{"formula": "InGaB2As4", "sg": "P4/mmm", "xc": "PET-OMAD-S (machine-learned potential)", "remark": "without LO-TO splitting", "highest phonon wavenumber at q = 0 (without LO–TO splitting) [cm^-1]": 283}
{"formula": "TiZrMg2O6", "sg": "I4/m", "xc": "GGA-PBE", "remark": "without LO-TO splitting", "highest phonon wavenumber at q = 0 (without LO–TO splitting) [cm^-1]": 866}
{"formula": "CuMo", "sg": "P4/nmm", "case": "fixed TiCu cell", "xc": "GGA-PBEsol", "remark": "without LO-TO splitting", "highest phonon wavenumber at q = 0 (without LO–TO splitting) [cm^-1]": 257}
{"formula": "Al2GaP2As", "sg": "Imm2", "case": "sheared by +3% between the [001] and [100] axes", "xc": "r2SCAN meta-GGA", "remark": "without LO-TO splitting", "highest phonon wavenumber at q = 0 (without LO–TO splitting) [cm^-1]": 443}
{"formula": "cubic SrSi2", "xc": "r2SCAN meta-GGA", "remark": "without LO-TO splitting", "highest phonon wavenumber at q = 0 (without LO–TO splitting) [cm^-1]": 408}
{"formula": "Ca6PSbCl6", "sg": "P4/mmm", "xc": "GGA-PBE", "remark": "without LO-TO splitting", "highest phonon wavenumber at q = 0 (without LO–TO splitting) [cm^-1]": 307}
{"formula": "TiCdO3", "sg": "R3c", "case": "fixed ZnTiO3 cell", "xc": "GGA-PBEsol", "remark": "without LO-TO splitting", "highest phonon wavenumber at q = 0 (without LO–TO splitting) [cm^-1]": 877, "measured": "unstrained TiCdO3 (R-3): highest zone-centre phonon = 694 cm⁻¹ (powder, Raman spectroscopy)"}
{"formula": "PtS2", "sg": "P-3m1", "case": "+1.6% [1-100] uniaxial strain, lateral dimensions fixed", "xc": "DFT-LDA", "remark": "without LO-TO splitting", "highest phonon wavenumber at q = 0 (without LO–TO splitting) [cm^-1]": 350, "measured": "PtS2 (P-3m1): highest zone-centre phonon = 343 cm⁻¹ (film, Raman)"}